Simulation summary

Ba$_{2}$Cd(BO$_{3}$)$_{2}$ (C2/m) was studied in DFT (r2SCAN), where its calculated electronic band gap equals 4.1 eV.

Within DFT (r2SCAN), La$_{2}$MnGe$_{4}$ (lanthanum manganese germanide) (Amm2) is found to have a cell volume per atom of 23 Å3/atom.

Within DFT (r2SCAN), Ti$_{2}$NiZnC$_{2}$ (titanium nickel zinc carbide) (P4mm) is found to have an E$_{f}$ of -0.6 eV/atom.

Within DFT (r2SCAN), the Ti-Ni-Al compound TiNiAl (P-62m) is found to have a density of 5.33 g cm⁻³, a ΔE vs. competing phases of -4 meV/atom, a cohesive energy of 4.89 eV/atom and a total density of states (TDOS) at E$_{F}$ of 0.53 per eV per atom.

huntite-type dysprosium aluminium borate was studied in DFT (PBE), where its E$_{f}$ equals -2.8 eV/atom.

Within r2SCAN+U, Ba$_{2}$La$_{2}$NiTe$_{2}$O$_{12}$ (R-3) is found to have a calculated E$_{g}$^dir of 3.67 eV.

MoSCl (F-43m) was studied in HSE06+D3, where its net magnetization equals 0.0 Bohr magnetons per atom.

Rb2SrF4 (Cmce) was studied in DFT (r2SCAN), where its E$_{f}$ equals -3.4 eV/atom.

K$_{2}$CoFe$_{2}$O$_{6}$ (potassium cobalt iron oxide) (C222) was studied in r2SCAN linear response, where its magnon bandwidth from linear-response theory equals 260 meV, its θ$_{CW}$ (linear response) equals -1884 K and its magnon velocity from linear response equals 82.9 km/s.

As measured, Li2Te (Fm-3m) has a cohesive energy of 2.97 eV per atom (heats of formation). As measured, Li2Te (fluorite, Fm-3m) has a density of 3.39 g/cm³ (X-ray). dilithium telluride (Li$_{2}$Te) (Pnma) was studied in DFT (r2SCAN), where its density equals 3.64 g cm⁻³ and its cohesive energy equals 2.95 eV/atom.

Within DFT (r2SCAN), Y$_{2}$Rh$_{3}$Si$_{2}$ (yttrium rhodium silicide) (Pbam) is found to have a density of 7.42 g cm⁻³, a ΔE vs. competing phases of 88 meV/atom, a cohesive energy of 5.87 eV/atom and a total density of states (TDOS) at E$_{F}$ of 0.61 per eV per atom.

Within DFT (r2SCAN), ScCoSi (P-62m) is found to have a shear modulus G of 88 GPa and a modulus of elasticity of 221 GPa.

Within DFT (r2SCAN), Mn$_{3}$FeAsSe$_{3}$ (Cm) is found to have a density of 4.62 g cm⁻³, a ΔE vs. competing phases of 135 meV/atom and a cohesive energy of 3.70 eV/atom.

potassium tricyanomethide (KC$_{4}$N$_{3}$) (R-3c) was studied in DFT (r2SCAN), where its density equals 1.62 g cm⁻³, its ΔE vs. competing phases equals 284 meV/atom and its cohesive energy equals 5.62 eV/atom.

hcp Pb (P63/mmc) was studied in DFT (r2SCAN), where its E$_{f}$ equals 0.0 eV/atom.

Within hybrid DFT (HSE06), CsNa$_{2}$BP$_{2}$ (R-3m) is found to have a calculated electronic band gap of 2.1 eV.

LiFe2O3 (P2) was studied in r2SCAN+U+rVV10, where its calculated electronic band gap equals 0.7 eV.

(SF2)(N3S3F3) (P1) was studied in r2SCAN+rVV10, where its calculated E$_{g}$^dir equals 2.53 eV.

Within DFT (r2SCAN), BiRuSe (bismuth ruthenium selenide) (P2$_{1}$/c) is found to have an E$_{f}$ of -0.3 eV/atom.

monoclinic Zr₂TiI₆ (P2₁/m) was studied in r2SCAN+rVV10, where its cell volume per atom equals 32 Å3/atom.

NaCaLuF$_{6}$ (sodium calcium lutetium fluoride) (P3) was studied in r2SCAN0, where its calculated electronic band gap equals 11.2 eV.

Within DFT (r2SCAN), Fe4RuRh3 (P4/mmm) is found to have a net magnetization of 2.3 Bohr magnetons per atom.

NaIn2F7 (C2) was studied in DFT (r2SCAN), where its net magnetization equals 0.0 Bohr magnetons per atom.

Within DFT (r2SCAN), the Li-Sn compound Li$_{2}$Sn (P6/mmm) is found to have a cell volume per atom of 19 Å3/atom.

Within DFT (PBE), Sc2SnTe (R-3m) is found to have an E$_{f}$ of -0.9 eV/atom.

Ag$_{2}$Fe$_{2}$SeS$_{3}$ (P2$_{1}$) (transition: Néel) was studied in r2SCAN fit to orders, mean field, where its Néel temperature in the mean-field approximation from a fit to the energies of magnetic configurations equals 1720 K.

AgSbCl (P-3m1) was studied in r2SCAN+rVV10, where its cell volume per atom equals 28 Å3/atom.

Rb$_{3}$ZrF$_{7}$ (rubidium zirconium fluoride) (Fmm2) was studied in DFT (r2SCAN), where its cell volume per atom equals 19 Å3/atom.

Within DFT (r2SCAN), the Fe-Pt-Cu compound FePt$_{2}$Cu (P4/mmm) is found to have a cell volume per atom of 14 Å3/atom.

RbAlCl$_{4}$ (rubidium aluminum chloride) (Pnma) was studied in G0W0@r2SCAN, before the exciton, where its calculated G0W0 band gap without excitonic effects equals 8.85 eV.

When TlAgTe2 (I-4m2) is measured, the volume is 29.23 Å³/atom (diffraction). Within DFT (r2SCAN), chalcopyrite TlAgTe$_{2}$ is found to have a cell volume per atom of 35 Å3/atom.

Within r2SCAN+U, CoAl$_{3}$O$_{6}$ (cobalt aluminum oxide) (R3) is found to have a shear modulus G of 165 GPa and a modulus of elasticity of 408 GPa.